Simulation summary

Compound & Space group & Method & Shear modulus [GPa] & Young modulus [GPa] & experimental value \\
\hline
Ti₂MnCo₃ & R3̄m & r2SCAN & 73 & 189 & - \\
Ta3Si & Cmcm & r2SCAN & 104 & 268 & - \\
Yb₆Nb₁₃C₁₈ & R3̄ & r2SCAN & 164 & 393 & - \\
CuMgO₂ & Cmme & r2SCAN+U & 93 & 235 & - \\
In2AsO4I & P-1 & r2SCAN+rVV10 & 13 & 33 & - \\
Hf2TaO2N & Amm2 & r2SCAN & 158 & 392 & - \\
Cr₃Nb₉S₁₆ & P3̄m1 & r2SCAN & 63 & 155 & - \\
UCoGeH₂ & P6₃/mmc & PBEsol & 62 & 164 & - \\
Cs₃Zn₂InBi₃ & Pmmn & r2SCAN+rVV10 & 8 & 21 & - \\
Y₃WO₇ & Cmcm & r2SCAN+U & 69 & 183 & - \\
NaBa2Y3Ag3Te9 & Cmcm & PBEsol & 17 & 43 & - \\
Sr₂CrWO₈ & I4̄ & r2SCAN & 34 & 90 & - \\
V₇Te & Im3̄m & r2SCAN & 72 & 192 & - \\
PSeBr & P2₁/c & r2SCAN+rVV10 & 7 & 18 & - \\
TaMnGa₄Al₂ & P4̄m2 & r2SCAN & 69 & 171 & - \\
Ni₃Te₄ & P3̄m1 & r2SCAN & 23 & 60 & - \\
FeSi & C2/m & r2SCAN & 108 & 267 & FeSi (P213): shear modulus = 116.5 GPa (ultrasonic interferometry with synchrotron X-rays), Young's modulus = 312 GPa (polycrystal, 273 K, flexural resonance) \\
Y5Au2Bi & I4/mcm & r2SCAN+rVV10 & 27 & 71 & - \\
Nb₅Tl₂Te₂ & P4/mmm & PBEsol & 26 & 69 & - \\
Bi₄FeGa₃O₁₂ & R3c & r2SCAN+U & 39 & 106 & - \\
LiBaMgGaSiN₄ & I4̄ & r2SCAN+rVV10 & 79 & 196 & - \\
CsBe₂ScAl₆V₂O₁₈ & R3̄m & r2SCAN & 39 & 96 & - \\
Zn5Ni24MnO30 & C2/m & r2SCAN+U & 99 & 257 & - \\
MnTi₂O₄ & Pnnm & r2SCAN & 56 & 151 & - \\